MS2 gives Ti3W2Rh (space group I4/mmm) (ordering with I4/mmm symmetry, 67% of pairs unlike) a density of states N(E) averaged over approximately E_F ± 0.4 eV of 0.924 states/eV per atom.
r2SCAN meta-GGA gives ordered Ta0.5Nb0.5Mo6 (space group R-3) (+1.5% (0001) biaxial strain, out-of-plane dimension fixed) a density of states N(E) averaged over approximately E_F ± 0.4 eV of 0.526 states/eV per atom and an average in-plane normal stress (+ tensile, − compressive) of 8.161 GPa.
rev-vdW-DF2 gives V3Se4Te2 (space group P3m1) ((11-20)-layered antiferromagnetic order) a density of states N(E) averaged over approximately E_F ± 0.4 eV of 0.886 states/eV per atom and a maximum atom-resolved spin moment of 0.030 μ_B.
r2SCAN meta-GGA predicts that HfZrTi2V2Ru2 (space group P-4m2) has a density of states N(E) averaged over approximately E_F ± 0.4 eV of 0.657 states/eV per atom and a maximum atom-resolved spin moment of 2.320 μ_B.
HSE06 hybrid DFT gives Ca7Bi3O2 (space group I4/mmm) (+2.4% (001) biaxial strain, out-of-plane dimension fixed) a density of states N(E) averaged over approximately E_F ± 0.4 eV of 0.366 states/eV per atom, an energy difference ΔE with respect to the unstrained lattice of 10.33 meV/atom and an average in-plane normal stress (+ tensile, − compressive) of 2.503 GPa.
rVV10 predicts that CrPd12 (space group Im-3) (remark: not the ground state) has a density of states N(E) averaged over approximately E_F ± 0.4 eV of 1.444 states/eV per atom, a spin polarisation of the electronic states near the Fermi level of 20.51 % and a maximum atom-resolved spin moment of 1.607 μ_B.
GGA-PBEsol gives Ba2Ir2Al7Ga (space group P2/m) a density of states N(E) averaged over approximately E_F ± 0.4 eV of 0.349 states/eV per atom, a shear modulus (VRH average) of 39.50 GPa, a Hill-averaged Young's modulus of 97.70 GPa, a Poisson's ratio from the Hill-averaged bulk and shear moduli of 0.237, an isotropic aggregate V_P of 4.329 km s⁻¹ and a S-wave velocity of the polycrystalline material of 2.542 km s⁻¹.
r2SCAN meta-GGA gives W2Cu5Pt7Au2 (space group I-42m) (at the lattice parameters of W2Cu5Pt7Ni2) a density of states N(E) averaged over approximately E_F ± 0.4 eV of 0.574 states/eV per atom.
r2SCAN meta-GGA gives CaCu4Sb2 (space group P42/mnm) a density of states N(E) averaged over approximately E_F ± 0.4 eV of 0.249 states/eV per atom.
HSE06 hybrid DFT predicts that Nb2Ni (space group Cmmm) (Amm2 order) has a density of states N(E) averaged over approximately E_F ± 0.4 eV of 0.804 states/eV per atom.
DFT-LDA predicts that Fe2Si (diiron silicide) (space group P-3m1) (spin-restricted) has a density of states N(E) averaged over approximately E_F ± 0.4 eV of 1.508 states/eV per atom and an energy relative to the ferromagnetically initialized state of 148.8 meV per Fe atom.
GFN1-xTB (tight binding) predicts that ordered Zr0.25Ti0.75Se3 (space group Cm) (under uniaxial strain of +1% in the [100] direction, other dimensions fixed) (remark: doubtful) has a density of states N(E) averaged over approximately E_F ± 0.4 eV of 0.611 states/eV per atom, an energy difference ΔE with respect to the unstrained lattice of 1.426 meV/atom and an applied uniaxial stress (σ > 0 for tension) of 2.196 GPa.
rev-vdW-DF2 predicts that TiMo3Se6Te2 (space group Imm2) (at a pressure of 4 GPa) has a density of states N(E) averaged over approximately E_F ± 0.4 eV of 0.433 states/eV per atom.
r2SCAN meta-GGA predicts that PdCo6Sn4 (space group P3m1) has a density of states N(E) averaged over approximately E_F ± 0.4 eV of 0.606 states/eV per atom, a spin polarisation of the electronic states near the Fermi level of -47.23 % and a maximum atom-resolved spin moment of 1.955 μ_B.
DFT-LDA predicts that monoclinic wolframite-type CuWO4 (space group P2/c) (remark: not the ground state) has a density of states N(E) averaged over approximately E_F ± 0.4 eV of 0.554 states/eV per atom and a maximum atom-resolved spin moment of 0.000 μ_B. As measured, CuWO4 (triclinic cuproscheelite, P-1) has an ordered moment of 0.67 μB (for Cu).
vdW-DF3-opt1 gives Pd5P (space group Cmme) a density of states N(E) averaged over approximately E_F ± 0.4 eV of 0.900 states/eV per atom.